DFT results

B1 TaC, +1.5% [111] uniaxial strain by PBEsol → cell volume per atom 11.0 A^3/atom; vs lab value: unstrained TaC (Fm-3m): volume = 11.04 Å³/atom (diffraction)
SnPb2ZnTe4 in P2/m, no. 10 by SevenNet-l3i5 (machine-learned potential) → cell volume per atom 31.8 A^3/atom
Lu2RuNi3 in R-3m by PBEsol → cell volume per atom 14.7 A^3/atom
MoAs2 in C2/m, no. 12, +0.8% isotropic strain within the (001) plane by PET-MAD-S 1.6 (machine-learned potential) → cell volume per atom 17.4 A^3/atom; vs lab value: unstrained MoAs2 (C2): volume = 16.77 Å³/atom (diffraction)
HfAuIn in F-43m, -1% biaxial strain in the (001) plane by MS0 → cell volume per atom 21.4 A^3/atom
AuNi3Fe2 in P4/mmm, no. 123 by r2SCAN (remark: doubtful: it relaxed to a cell whose proportions differ from the given one's by over 8%) → cell volume per atom 12.3 A^3/atom
CrTiN2 in C2/m, no. 12 by r2SCAN+rVV10 → cell volume per atom 9.1 A^3/atom
GaAgPtPd in I4/mmm, no. 139, +2% isotropic strain within the (001) plane by HSE06 → cell volume per atom 15.6 A^3/atom
Sn2Se5 in C2/m by PET-MAD-S 1.6 (machine-learned potential) → cell volume per atom 30.3 A^3/atom
CdCuAgSiSe4 in I-4, no. 82, +3.6% [110] uniaxial strain by r2SCAN → cell volume per atom 24.2 A^3/atom
YFe2Ga2C in P4/mmm, +3% biaxial strain in the (001) plane by HSE06 → cell volume per atom 13.9 A^3/atom
Zr3N2 in R-3c, no. 167 by optB86b-vdW → cell volume per atom 14.3 A^3/atom